Ti5Te4 (I4/m): calculated and measured properties

Lattice constant c: experiment: 3.772 Å (diffraction); 3.77 Å (Te4Ti5 type) | calculated: PBE 3.722 Å; PBEsol 3.658 Å; r2SCAN 3.757 Å
Volume: experiment: 21.65 Å³/atom (diffraction) | calculated: PET-OMat-S (machine-learned potential) 21.81 Å³/atom; PET-MAD-S 1.6 (machine-learned potential) 21.83 Å³/atom; vdW-DF-cx 20.83 Å³/atom; PBE 21.55 Å³/atom; r2SCAN 21.7 Å³/atom; PET-OMAD-S (machine-learned potential) 20.74 Å³/atom; LDA 20.48 Å³/atom; PBEsol 20.64 Å³/atom; r2SCAN+rVV10 22.43 Å³/atom; the RPA on the volume (on r2SCAN's orbitals) 21.62 Å³/atom; MACE-MPA-0 (machine-learned potential) 21.75 Å³/atom
Lattice constant a: experiment: 10.164 Å (tetragonal) | calculated: r2SCAN 10.2 Å; PBE 10.21 Å; PBEsol 10.08 Å